DFT results

| compound | symmetry | system | observed | theory | remark | result |
|---|---|---|---|---|---|---|
| rhombohedral Al2PtIr | R-3m | 2 + 2 superlattice | - | LDA | - | density of states N(E) averaged over approximately E_F ± 0.4 eV 0.456 states/eV per atom |
| orthorhombic Rh2W | Cmcm | - | - | r²SCAN | - | a 2.759 Å; lattice parameter b 14.21 Å; unit cell dimension c 4.384 Å; mass per unit volume 15.06 g/cm3; average nearest-neighbour interatomic distance 2.698 Å; average bond length from Rh to its 12 closest atoms 2.727 Å |
| monoclinic Cd2MgCaSr2Sb2As2 | Cm | - | - | MACE-MPA-0 (machine-learned potential) | - | V/N 28 Å^3/atom |
| trigonal BeMgCa2Sb2H2 | P3m1 | 3 + 3 superlattice | - | r²SCAN | - | ΔH_f -0.6 eV atom⁻¹ |
| triclinic Au2KCsCl8 | P-1 | 2 + 2 superlattice | - | PET-OMAD-S+D3(BJ) (machine-learned potential) | - | Hill-averaged shear modulus G_H 5.16 GPa; Young's modulus E in the Hill approximation 13.86 GPa; ν_VRH 0.342; polycrystalline P-wave velocity 2.221 km s⁻¹; transverse wave speed c_T in a polycrystalline solid 1.087 km s⁻¹; elastic-constant Debye temperature T_D 121.3 K |
| rhombohedral Ga2GeTe | R-3m | - | - | GGA-PBEsol | - | V/N 21 Å^3/atom |
| Mg2C | Fm-3m | - | - | SevenNet-l3i5 (machine-learned potential) | - | Hill-averaged shear modulus G_H 81.13 GPa; Young's modulus E in the Hill approximation 193.6 GPa; c11 269.1 GPa; c12 23.27 GPa; c44 61.07 GPa; ν_VRH 0.193 |
| cubic PbRuNbLi | F-43m | - | - | SevenNet-0+D3(BJ) (machine-learned potential) | - | V/N 16 Å^3/atom |
| tetragonal Ag4CaBaGe4 | P4/nmm | 2 + 2 superlattice | - | PET-MAD-S 1.6 (machine-learned potential) | - | ΔH_f -0.3 eV atom⁻¹ |
| SnPbSe2 | - | 2D slab | - | r²SCAN | doubtful | E_vac − E_VBM 5.9 eV |
| LaNbO4 | Cmc21 | - | LaNbO4 (C2/c): volume 13.85 Å³/atom (diffraction) | GGA-PBEsol | - | V/N 13 Å^3/atom |
| CuAu-ordered AlGaN2 | P-4m2 | 1 + 1 superlattice | - | PET-OMat-S (machine-learned potential) | - | V/N 11 Å^3/atom |
| tetragonal BiTaZr2 | P4/mmm | - | - | PET-MAD-S 1.6 (machine-learned potential) | - | c44 48.02 GPa; frequency of the highest optical mode at Γ in the computed cell 196.8 cm-1; ν_VRH 0.305; polycrystalline P-wave velocity 3.939 km s⁻¹; transverse wave speed c_T in a polycrystalline solid 2.086 km s⁻¹; elastic-constant Debye temperature T_D 247.3 K |
| orthorhombic RhIrSi2 | Pmn21 | 2 + 2 superlattice | - | SG4 | - | density of states N(E) averaged over approximately E_F ± 0.4 eV 0.311 states/eV per atom |
| rhombohedral NiMnPdCo | R-3m | 4 + 4 superlattice | - | GGA-PBEsol | - | density of states N(E) averaged over approximately E_F ± 0.4 eV 1.409 states/eV per atom; spin polarization ratio near the Fermi energy -17.27 %; largest local magnetic moment (spin contribution) 1.784 Bohr magnetons |
| B19 AuTi | - | - | - | PBEsol+SOC | - | total magnetic moment per atom 0.3 Bohr magnetons per atom |
| tetragonal Al2NiMn | P4/mmm | - | - | LDA | - | V/N 12 Å^3/atom |
| tetragonal Cd2Co2AuRhTa2 | P-4m2 | 2 + 2 superlattice | - | GGA-PBEsol | - | calculated VBM–CBM gap 0.0 eV |
| rhombohedral Ni2SrGe | R-3m | - | - | GGA-PBEsol | - | ΔH_f -0.4 eV atom⁻¹ |
| orthorhombic NiTa | Pmma | - | - | PBEsol+DMFT | - | maximum PM-phase persistent d-shell moment 0.080 Bohr magnetons; max. d-shell μ_inst 1.061 Bohr magnetons; quasiparticle mass enhancement factor m*/m_b 1.155 |
| orthorhombic Ag4CaBa | Pmma | 2 + 2 superlattice | - | r²SCAN | - | optical reflectivity at a wavelength of 589 nm 64.65 %; refractive index at a wavelength of 589 nm 1.587; imaginary refractive index (589 nm) 3.356; refractive index at a wavelength of 193 nm 0.992; imaginary refractive index (193 nm) 1.423 |
| hexagonal CdNi3 | P63/mmc | - | - | GGA-PBEsol | - | V/N 12 Å^3/atom |
| GeSeS | Pc | 1 + 1 superlattice | - | r2SCAN+D3(BJ) | - | V/N 26 Å^3/atom |
| cubic MnMoTaGe | F-43m | - | - | r²SCAN | - | calculated VBM–CBM gap 0.0 eV |
| tetragonal RuLaGe | P4/nmm | - | - | MACE-MPA-0 (machine-learned potential) | - | Hill-averaged shear modulus G_H 40.11 GPa; Young's modulus E in the Hill approximation 98.35 GPa; c11 157.4 GPa; c12 60.09 GPa; c13 27.99 GPa; c33 62.09 GPa |
| tetragonal Co2RuFeSc8 | P422 | 1 + 1 superlattice | - | HISS | - | V/N 19 Å^3/atom |
| cubic Ba3GeO | Pm-3m | - | Ba3GeO (Pnma): optical gap 0.58 eV (at an unstated temperature, by diffuse reflectance, on a polycrystal) | r2SCANh | - | calculated VBM–CBM gap 0.2 eV |
| hexagonal PbZr3 | P63/mmc | - | - | PET-OMat-S (machine-learned potential) | - | V/N 23 Å^3/atom |
| trigonal Bi2In4NiCuPd2 | P3m1 | 2 + 2 superlattice | - | GGA-PBEsol | - | density of states N(E) averaged over approximately E_F ± 0.4 eV 0.446 states/eV per atom |
| monoclinic Rh2Ti | C2/m | - | - | r2SCAN+SOC | - | density of states N(E) averaged over approximately E_F ± 0.4 eV 0.707 states/eV per atom |
| In2SbAs | P4/nmm | 2 + 2 superlattice | InAs0.50Sb0.50 (alloy, zinc blende, F-43m): band gap 0.11 eV (film, 5 K, magneto-infrared transmission) | HSE06 | - | calculated VBM–CBM gap 0.0 eV |
| rock-salt CdTe | Fm-3m | - | CdTe (sphalerite, F-43m): density 5867 kg/m³ | r²SCAN | - | a 6.085 Å; mass per unit volume 7.075 g/cm3; average nearest-neighbour interatomic distance 3.043 Å; average bond length from Cd to its 6 closest atoms 3.043 Å |